With r2SCANh, we obtain for Cu2CdTiTe4 (P-42m) a calculated band-gap energy of 1.04 eV.
Calculations on ordered Hf1.5Ti0.5Te (P4mm) with a learned potential, on a structure that the potential relaxed and DFT didn't yield a mean atomic volume of the structure optimised with a machine-learned potential and not with DFT of 23.30 Å3/atom, a formation energy from a machine-learning potential on its own relaxed structure without DFT relaxation of -0.584 eV/atom and a MLIP energy above competing phases (MLIP-relaxed structure, no DFT relaxation) of 32 meV/atom.
With DFT-r2SCAN, we obtain for La12Rh6Bi (Im-3) a middle principal plasma frequency normalised by the highest of 1, a fraction of incident solar radiation absorbed by a flat surface of 43 %, a light transmittance τ_v of a layer of thickness 10 nm under daylight illumination of 30 %, a −ε_1/ε_2 at 633 nm of 0.15, a reflectivity at 633 nm of 54 % and a difference in %R between polarizations (λ = 633 nm) of 0 points.
With DFT-r2SCAN, we obtain for KTl2Pt2Ir3Te10 (C2/m) a mass density of 8.06 g/cm^3, a formation energy with respect to competing phases of 73 meV/atom and a cohesion energy of 3.77 eV/atom.
With r2SCAN+rVV10, we obtain for the (01-18) surface of CsRbCd2Br6 (R32) a surface energy γ of 0.27 J/m².
With DFT-HSE06, we obtain for Li2WSiN4 (I-4) a calculated band-gap energy of 3.77 eV.
With DFT-r2SCAN, we obtain for MgTiAs2O6 (P3m1) (remark: without LO-TO splitting) a highest optical phonon frequency at Γ of 842 cm-1.
Calculations on MgW2O6 (P42/mnm) with DFT-r2SCAN yield a mass density of 8.28 g/cm^3, a formation energy with respect to competing phases of 55 meV/atom and a cohesion energy of 6.27 eV/atom.
Calculations on the (110) facet of MgHg2 (I4/mmm) with DFT-r2SCAN yield a WF of 3.95 eV.
With DFT-PBEsol, we obtain for Be9O6N2 (P63/mmc) a calculated band-gap energy of 4.38 eV.
Calculations on layered perovskite neodymium dititanate with r2SCAN with the gap of HSE06, with independent particles yield an extinction coefficient κ of the film at a wavelength of 193 nm of 1.25 and a thin-film refractive index (n) at λ = 193 nm of 2.33.
With DFT-HSE06, we obtain for AlSiAsO5 (C2/c) a calculated minimum direct band gap of 5.26 eV.
In experiments on MgNi3C (Pm-3m), the bulk modulus is 156.9 GPa (powder, synchrotron XRD in a diamond anvil cell to 32 GPa). Calculations on cubic antiperovskite MgNi3C with r2SCAN, Reuss's bound at 300 K yield a r2SCAN-calculated K_Reuss at 300 K of 179.4 GPa.
With r2SCAN+rVV10, we obtain for Sc2SeS2 (Immm) (temperature: 300, grain: 20) a lattice thermal conductivity along the most conductive direction at 300 K (BTE, r2SCAN) of 12.87 W/(m K), a Tr(κ_L)/3 of the isotopically pure material at 300 K (BTE, r2SCAN functional) of 10.51 W/(m K), a fractional four-phonon contribution to the inverse lifetime of heat-carrying phonons at 300 K from Boltzmann transport theory at the r2SCAN level of 14.5 %, a κ-weighted median phonon MFP (r2SCAN, BTE, 300 K) of 34.0 nm, a lattice thermal conductivity κ_a at 300 K from r2SCAN BTE calculations of 12.87 W/(m K) and a κ_L along b at 300 K (r2SCAN, phonon BTE) of 10.54 W/(m K).
Calculations on La3RuN5 (P4/ncc) with r2SCAN+rVV10 yield an energy of the lowest non-ferromagnetic order relative to the ferromagnetic state of -70 meV per magnetic atom.
With r2SCAN with the coupling to phonons, we obtain for Zr5Ti3Tc (R3) (spin-orbit: if heavy) a r2SCAN electronic specific heat coefficient γ, including any spin-orbit correction of 47.89 mJ/(mol K²).